{"formula": "LaLuO₃", "sg": "P3m1", "case": "+2.4% (0001) biaxial strain", "xc": "DFT-PBE", "energy relative to the unstrained cell [meV/atom]": 12.67, "mean in-plane stress, positive in tension [GPa]": 5.701}
{"formula": "CdZn₂S₃", "sg": "P3m1", "case": "uniaxial [112̄0] strain of +3%", "xc": "DFT-PBE", "volume [Å³ per atom]": 22.3}
{"formula": "Ge₂Sc₂SeTe₄", "sg": "Cm", "xc": "DFT-r2SCAN", "energy of formation [eV per atom]": -0.83}
{"formula": "FeIrPtNi", "sg": "P2/m", "xc": "SevenNet-0 (machine-learned potential)", "remark": "not the ground state; without LO-TO splitting", "top optical phonon [cm⁻¹]": 211}
{"formula": "In3GaSe2S2", "sg": "P3m1", "xc": "DFT (LDA)", "mean electron mass [electron masses]": 0.08}
{"formula": "TiWO5", "sg": "I4mm", "case": "on the lattice of HfWO5", "xc": "DFT-PBE", "computed smallest direct gap [eV]": 0.561}
{"formula": "ordered Hf₀.₅Ti₀.₅O₂", "sg": "P4̄m2", "case": "lattice fixed to that of HfSnO₄", "xc": "DFT-PBE", "mean distance to the nearest neighbour [Å]": 2.007, "mean distance from the Ti site to its 4 nearest neighbours [Å]": 1.983}
{"formula": "ordered In₀.₇₅Ga₀.₂₅Se₀.₇₅S₀.₂₅", "case": "freestanding sheet", "xc": "DFT-HSE06", "electron affinity [eV]": 4.18}
{"formula": "PbHfO3", "sg": "I4/m", "xc": "MACE-MPA-0 (machine-learned potential)", "volume [Å³ per atom]": 17.7, "expt.": "PbHfO3 (Pbam): volume 14.10 Å³/atom (100 K, diffraction)"}
{"formula": "SnPbO₂", "sg": "P4mm", "case": "-1.5% (001) biaxial strain", "xc": "PBE+D3(BJ)", "computed band gap [eV]": 0.41}
{"formula": "Co₂PtCuAl₂", "sg": "P4̄m2", "xc": "SCAN", "density of states within about 0.2 eV of the Fermi level [states/eV per atom]": 0.540, "spin polarisation near the Fermi level [%]": -41.15, "largest spin moment on one atom [μB]": 1.976}
{"formula": "Sr₂InTaO₆", "sg": "P4/mmm", "xc": "MACE-MPA-0 (machine-learned potential)", "elastic constant C44 [GPa]": 54.00, "Poisson's ratio (Hill average)": 0.285, "longitudinal speed of sound in a polycrystal [km/s]": 6.089, "transverse speed of sound in a polycrystal [km/s]": 3.339, "elastic Debye temperature [K]": 457.6}
{"formula": "ordered HfSn₀.₅Si₀.₅O₄", "sg": "I4̄m2", "xc": "SevenNet-l3i5+D3(BJ) (machine-learned potential)", "shear modulus (Hill average) [GPa]": 68.80, "Young's modulus (Hill average) [GPa]": 185.4, "elastic constant C11 [GPa]": 345.8, "elastic constant C12 [GPa]": 91.43, "elastic constant C13 [GPa]": 133.7, "elastic constant C33 [GPa]": 431.7}
{"formula": "MgZnO2", "sg": "P3m1", "xc": "DFT-PBEsol", "energy relative to the Fmm2 structure [meV/atom]": -15.29}
{"formula": "tetragonal PbTiO3", "sg": "P4mm", "case": "+2% biaxial strain in the (110) plane", "xc": "PET-MAD-S 1.6 (machine-learned potential)", "volume [Å³ per atom]": 13.5, "expt.": "unstrained PbTiO3 (P4mm): volume 12.63 Å³/atom (diffraction)"}
{"formula": "NbCuCoAg", "sg": "Pmmm", "xc": "DFT-PBEsol", "density of states within about 0.2 eV of the Fermi level [states/eV per atom]": 0.866, "mean Fermi velocity [10⁵ m/s]": 3.495}